First-principles data

According to LDA, monoclinic HfWNb2N4 (P2/m, #10) has a crystal density of 12.06 g/cm3, a mean NN distance of 2.173 Å, a unit cell dimension a of 5.330 Å, a b of 3.091 Å, a cell length c of 5.357 Å and a lattice angle β of the conventional cell of 109.5 °.
At the revPBE level, rhombohedral Ni2SSe (R-3m, #166) (remark: doubtful: it includes the strain energy of another functional's geometry) shows a formation energy from the elements of -0.10 eV/atom.
According to SevenNet-l3i5 (machine-learned potential), tetragonal TiRu2Al (P4/mmm, #123) has a formation energy from the elements of -0.77 eV/atom.
According to PBE, orthorhombic GaAl2Sb2As (Imm2, #44) has a formation energy from the elements of -0.23 eV/atom.
According to PBE, HfZr2TiS8 (Amm2) has a volume per atom of 26.7 Å³ per atom.
At the PET-OMat-S (machine-learned potential) level, orthorhombic PdNi4Si10 (Immm, #71) shows a bulk modulus of 144 GPa.
At the LAK level, wurtzite manganese(II) oxide (AFM stacking of FM (11-20) layers) (remark: doubtful: it includes the strain energy of another functional's geometry) shows an E − E_FM (FM-initialized reference) of -72.21 meV per Mn atom.
According to PBEsol, orthorhombic VTi3Si4 (Pmmm, #47) has a formation energy from the elements of -0.55 eV/atom.
At the PET-MAD-S 1.6 (machine-learned potential) level, tetragonal TiTaMo6 (P4/mmm, #123) (pressurized to 3 GPa) shows a volume per atom of 15.7 Å³ per atom.
According to r²SCAN, orthorhombic RuCo11 (Pmm2, #25) (biaxially strained by -3% in the (001) plane) has a near-Fermi-level density of states (DOS, window half-width ≈ 0.4 eV) of 0.865 states/eV per atom, a spin polarization ratio near the Fermi energy of -59.19 % and a largest atomic spin magnetic moment of 1.929 μ_B.
According to PET-OMAD-S (machine-learned potential), monoclinic InB7P5As3 (Cm, #8) has a lowest zone-centre optic mode frequency (negative when imaginary) of 67.21 cm⁻¹.
According to PBEsol, GaAlB2N4 (P3m1) (+1.5% biaxial strain in the (0001) plane, other dimensions held) has a m_e* of 0.65 m₀.
According to PBE, monoclinic Hf2ZrWC4 (C2/m, #12) has a volume per atom of 12.0 Å³ per atom.
According to PBE, simple cubic tin has a volume per atom of 29.3 Å³ per atom. As measured, Sn (I41/amd) has a volume of 27.05 Å³/atom (diffraction).
According to PET-MAD-S 1.6 (machine-learned potential), cubic Ir4Ga3Si (Im-3m, #229) has a polycrystalline shear modulus in the Voigt-Reuss-Hill approximation of 23.20 GPa, a Young's modulus (Voigt–Reuss–Hill average) of 67.05 GPa, a C11 of 205.3 GPa, a C12 of 203.2 GPa, a C44 of 72.28 GPa and a ν_VRH of 0.445.
According to PET-MAD-S 1.6 (machine-learned potential), C11b molybdenum disilicide (remark: without LO-TO splitting) has a highest Γ-point phonon frequency of 424 cm⁻¹. In the lab, it shows a highest zone-centre phonon of 440 cm⁻¹ (Raman scattering).